## Ca3Hf2TaN6 [C2/m]
SOGGA results
remark: doubtful: it includes the strain energy of another functional's geometry
E$_{f}$: -1.6 eV atom⁻¹

## NiSeS5F2 [P1]
HSE results
remark: doubtful: it includes the strain energy of another functional's geometry
E$_{f}$: -0.5 eV atom⁻¹

## monoclinic VMoReSe$_{5}$Te [Cm, monoclinic]
SevenNet-l3i5 (machine-learned potential) results
remark: doubtful: it includes the strain energy of another functional's geometry
E$_{f}$: -0.4 eV atom⁻¹

## tetragonal V$_{5}$S$_{4}$ [I4/m, tetragonal]
r²SCAN results
remark: doubtful: it includes the strain energy of another functional's geometry
E$_{f}$: -1.0 eV atom⁻¹

## tetragonal GaAl$_{3}$Pt$_{4}$Ti$_{4}$Li$_{4}$ [I4mm, tetragonal]
TM results
remark: doubtful: it includes the strain energy of another functional's geometry
E$_{f}$: -0.5 eV atom⁻¹

## orthorhombic PtTaTe$_{5}$ [Cmcm, orthorhombic], 2D sheet, 1-layer
rev-vdW-DF2 results
E$_{f}$: -0.2 eV atom⁻¹

## tetragonal ordered Ta$_{0.8}$Nb$_{0.2}$C [I4/m, tetragonal]
r²SCAN results
E$_{f}$: -0.7 eV atom⁻¹

## Y4SiAs2Se [I-4m2]
SOGGA results
remark: doubtful: it includes the strain energy of another functional's geometry
E$_{f}$: -1.4 eV atom⁻¹

## BeZn3Se4 [P-43m]
PET-MAD-S 1.6 (machine-learned potential) results
E$_{f}$: -0.9 eV atom⁻¹

## rhombohedral Al$_{2}$Ga$_{3}$N$_{2}$As$_{3}$ [R3m, rhombohedral]
GGA-PBEsol results
E$_{f}$: -0.2 eV atom⁻¹

## tetragonal Fe$_{4}$Mo [I4/m, tetragonal]
GGA-PBEsol results
E$_{f}$: 0.0 eV atom⁻¹

## monoclinic BaI$_{2}$O$_{6}$ [C2/c, monoclinic]
vdW-DF-cx results
remark: doubtful: it includes the strain energy of another functional's geometry
E$_{f}$: -1.0 eV atom⁻¹
experimental value: formation enthalpy = -1027 kJ/mol (compiled standard thermochemical table)

## Sc6In2O [Fm-3m]
r2SCAN+D3(BJ) results
E$_{f}$: -1.1 eV atom⁻¹

## monoclinic Ga$_{3}$Al$_{3}$Ag$_{2}$Ca$_{2}$ [C2, monoclinic]
PET-MAD-S 1.6 (machine-learned potential) results
E$_{f}$: -0.4 eV atom⁻¹

## MgY2CoO6 [R-3]
HSE results
remark: doubtful: it includes the strain energy of another functional's geometry
E$_{f}$: -2.7 eV atom⁻¹

## monoclinic Ga$_{5}$Zn$_{2}$Ag$_{4}$ [C2/m, monoclinic]
r²SCAN results
E$_{f}$: 0.0 eV atom⁻¹

## monoclinic BiSc$_{3}$Se$_{4}$S$_{2}$ [P2$_{1}$/m, monoclinic]
PET-OMat-S (machine-learned potential) results
E$_{f}$: -1.4 eV atom⁻¹

## monoclinic Cu$_{3}$Zn$_{5}$Au$_{3}$ [Cm, monoclinic]
GGA-PBEsol results
E$_{f}$: -0.2 eV atom⁻¹

## tetragonal AgBa$_{5}$ [P4/mmm, tetragonal]
OFR2 results
remark: doubtful: it includes the strain energy of another functional's geometry
E$_{f}$: 0.0 eV atom⁻¹

## rhombohedral GaLaO$_{3}$
SevenNet-0 (machine-learned potential) results
E$_{f}$: -2.7 eV atom⁻¹

## tetragonal Ta$_{2}$NaKO$_{6}$ [P4/mmm, tetragonal]
RPA@r2SCAN results
E$_{f}$: -2.9 eV atom⁻¹

## hexagonal Ir$_{2}$Ti$_{2}$SiGe [P$\bar{6}$m2, hexagonal]
r²SCAN results
E$_{f}$: -0.8 eV atom⁻¹

## orthorhombic RuV$_{11}$ [Immm, orthorhombic]
HSE results
remark: doubtful: it includes the strain energy of another functional's geometry
E$_{f}$: -0.2 eV atom⁻¹

## rhombohedral BaSiF$_{6}$ [R$\bar{3}$m, rhombohedral]
rMS-RPBEl results
remark: doubtful: it includes the strain energy of another functional's geometry
E$_{f}$: -3.3 eV atom⁻¹
experimental value: formation enthalpy = -2894 kJ/mol (298 K)